Computed values

crystal  symmetry  system  functional  cell volume per atom [Å³ per atom]  measured
tetragonal Ba1 Ge1 In4 Si2  P4/mmm, no. 123  -  DFT-PBEsol  25  -
cubic carbon  Fd-3m, no. 227  biaxially strained by +1.5% in the (110) plane  DFT-r2SCAN  6  unstrained C (Fd-3m): volume = 5.67 Å³/atom (293 K, diffraction)
tetragonal Cu1 Y3 Zn2  P4/mmm, no. 123  -  r²SCAN+SOC  22  -
RuAl2  Fm-3m  -  vdW-DF-C09  17  -
orthorhombic ordered In0.6Al0.4P0.6As0.4  Imm2, no. 44  biaxially strained by +1% in the (001) plane  DFT-PBEsol  24  -
tetragonal Al1 Pd3  P4/mbm, no. 127  -  DFT-PBEsol  14  -
AgHg2InTe4  I-42m  -  DFT (LDA)  33  -
CaRh3SiGe  P-6m2  -  optB88-vdW  17  -
orthorhombic barium dioxide  Immm, no. 71  -  DFT-HSE06  18  BaO2 (I4/mmm): volume = 16.33 Å³/atom (diffraction)
hexagonal Al1 Au2 Zn1  P63/mmc, no. 194  -  DFT-HSE06  17  -
tetragonal Cd1 O4 Rb2 Zr1  I-4, no. 82  -  r²SCAN+D3(BJ)  20  -
SnPtS3Se  Cm  -  rVV10  23  -
trigonal As1 I1 Se1  P3m1, no. 156  -  PET-OMat-S+D3(BJ) (machine-learned potential)  28  As1 I1 Se1 (P21/c): volume = 30.09 Å³/atom (diffraction)
Fr2MnI2Cl4  I4/mmm  -  DFT-r2SCAN  35  -
cubic Al1 Sb1 V6  Pm-3, no. 200  -  DFT-PBEsol  14  -
monoclinic Bi1 Sc3 Se1 Te5  Cm, no. 8  biaxially strained by -2% in the (100) plane  rVV10  30  -